First-principles data

HSE06 predicts that orthorhombic Pb$_{3}$CdSTe$_{3}$ (space group Amm2) has an average volume per atom of 33.1 Å³ per atom.

PBEsol predicts that Au5In (space group P-6m2) has an average volume per atom of 17.8 Å³ per atom.

When Li2RhGa (F-43m) is measured, the volume is 13.72 Å³/atom (diffraction). PET-OMAD-S (machine-learned potential) predicts that cubic Li$_{2}$RhGa (space group F-43m) has an average volume per atom of 12.9 Å³ per atom.

vdW-DF3-opt2 gives K2CdSnO4 (space group I-4) an average volume per atom of 17.9 Å³ per atom.

GFN1-xTB (tight binding) predicts that orthorhombic SnGeSi$_{6}$ (space group Pmm2) (3 GPa) has an average volume per atom of 22.5 Å³ per atom.

LDA gives tetragonal Ta$_{2}$CrIr (space group P4/mmm) (biaxially strained by -2.4% in the (001) plane) an average volume per atom of 14.5 Å³ per atom.

vdW-DF-cx gives rhombohedral LaPtNiSn (space group R3m) an average volume per atom of 21.0 Å³ per atom.

PBEsol gives monoclinic ZnMg$_{3}$SeTe$_{2}$S (space group Pm) an average volume per atom of 27.3 Å³ per atom.

r2SCAN gives orthorhombic Mn$_{4}$Fe$_{3}$Ni (space group Fmm2) an average volume per atom of 10.2 Å³ per atom.

Measurements on unstrained Pt2Si (I4/mmm) find a volume of 15.49 Å³/atom (diffraction). HSE06 gives alpha-Pt$_{2}$Si (biaxially strained by +2.4% in the (100) plane) an average volume per atom of 15.6 Å³ per atom.

r2SCAN predicts that tetragonal Ir$_{3}$Rh (space group P4/mmm) has an average volume per atom of 14.1 Å³ per atom.

SevenNet-0 (machine-learned potential) gives tetragonal Sr$_{2}$CuCoSi$_{2}$ (space group P-4m2) an average volume per atom of 24.0 Å³ per atom.

BEEF-vdW predicts that YSc5Al4 (space group P4/mmm) has an average volume per atom of 21.0 Å³ per atom.

PBEsol gives tetragonal Zn$_{2}$SnSiP$_{4}$ (space group I-4) an average volume per atom of 20.4 Å³ per atom.

LDA predicts that InGaPoSe2 (space group Cc) has an average volume per atom of 30.3 Å³ per atom.

Experimentally, InP (F-43m) has a volume of 25.03 Å³/atom (diffraction). PET-OMAD-S (machine-learned potential) gives WZ InP an average volume per atom of 25.4 Å³ per atom.